| crystal | space group | system | functional | remark | V/N [A^3/atom] | measured |
|---|---|---|---|---|---|---|
| CdZnHf2O6 | R3 | - | DFT (r2SCAN) | - | 12.3 | - |
| Al4PN3 | Cm, #8 | - | optB88-vdW | - | 13.0 | - |
| hafnium zirconium titanium oxide (HfZrTi2O8) | Pm, #6 | +0.75% uniaxial strain along [010] | DFT-PBEsol | - | 18.5 | - |
| Al4C2Sn | R3m, #160 | at 4 GPa | DFT (LDA) | - | 14.5 | - |
| vanadium molybdenum nitride (VMoN2) | P4/mmm, #123 | at 6 GPa | DFT (LDA) | - | 9.0 | - |
| CuAlI3Br | Cm, #8 | at 1.5 GPa | DFT (LDA) | - | 26.8 | - |
| magnesium cobalt oxide (MgCoO2) | P3m1, #156 | - | MACE-MPA-0 (machine-learned potential) | not the ground state | 12.3 | - |
| gold tin germanide (Au6SnGe) | Pmm2, #25 | - | DFT-PBEsol | - | 17.9 | - |
| Zn3SSe2 | I-4m2, #119 | - | Stillinger-Weber (force field) | - | 21.9 | - |
| lead gallium oxide (PbGa2O4) | Cc, #9 | -1.5% biaxial strain in the (001) plane | DFT (LDA) | - | 14.3 | unstrained PbGa2O4 (P1): volume = 15.07 Å³/atom (diffraction) |
| Ga6AlAs6Sb | Cm, #8 | - | PET-OMat-S (machine-learned potential) | - | 24.7 | - |
| molybdenum digermanide (MoGe2) | Pnma, #62 | - | DFT-PBE | - | 16.0 | volume = 15.65 Å³/atom (diffraction) |
| Pd2GeSi | P21, #4 | -1.5% biaxial strain in the (100) plane | DFT-PBEsol | - | 14.8 | - |
| Ni5Ge3 | C2/c | -1% uniaxial strain along [001] | PET-OMAD-S (machine-learned potential) | - | 11.9 | - |
| intermetallic RuFe2Pd | P4/mmm, #123 | +1.5% biaxial strain in the (100) plane | MACE-MPA-0 (machine-learned potential) | not the ground state | 13.8 | - |
| In2PAs | R3m | -2.4% biaxial strain in the (0001) plane | PET-OMAD-S (machine-learned potential) | - | 25.9 | - |
| W2Nb2SeTe7 | P3m1 | - | rev-vdW-DF2 | - | 25.4 | - |
| manganese nickel oxide (MnNiO2) | C2/m, #12 | - | SevenNet-l3i5 (machine-learned potential) | - | 10.4 | - |
| hafnium niobium chromium nitride (Hf2Nb2CrN5) | I4/mmm, #139 | +2.4% biaxial strain in the (001) plane | DFT-PBEsol | - | 10.9 | - |
| ScAlN2 | R-3m | at 12 GPa | PET-OMAD-S (machine-learned potential) | - | 9.3 | - |
| tungsten chromium boride (WCrB8) | C2/m, #12 | - | DFT-PBE | - | 8.1 | - |
| indium gallium oxide (InGaO3) | R3c, #161 | -1.5% biaxial strain in the (0001) plane | DFT-PBEsol | - | 10.9 | unstrained InGaO3 (P63/mmc): volume = 11.42 Å³/atom (diffraction) |
| intermetallic La2Fe2In | P4/mbm, #127 | - | DFT-PBE | - | 23.4 | - |
| C | Fd-3m | -1% biaxial strain in the (001) plane | MACE-MPA-0 (machine-learned potential) | - | 5.6 | unstrained C (Fd-3m): volume = 5.67 Å³/atom (293 K, diffraction) |
| SrMg2CO | P3m1 | -2.4% biaxial strain in the (10-10) plane | DFT-PBEsol | - | 15.0 | - |
| CsCl-type CaHg | - | - | DFT-PBEsol | - | 25.8 | - |
| lanthanum dititanate pyrochlore | - | -1% biaxial strain in the (001) plane | DFT-PBEsol | - | 12.5 | unstrained La2Ti2O7 (P21): volume = 12.65 Å³/atom (diffraction) |
| B5P3As2 | R3m, #160 | +3% uniaxial strain along [0001] | PET-OMAD-S (machine-learned potential) | - | 12.7 | - |
| Zn2SSe | R3m | - | DFT-PBE | - | 21.8 | - |
| monoclinic Li2ZrO3 | C2/c | -0.5% biaxial strain in the (001) plane | DFT-PBE | - | 10.3 | - |
| SnSe2O6 | Pa-3, #205 | - | DFT (LDA) | - | 14.5 | - |
| magnesium telluride (MgTe) | F-43m, #216 | - | SevenNet-0 (machine-learned potential) | - | 34.5 | MgTe (P63mc): volume = 32.42 Å³/atom (diffraction) |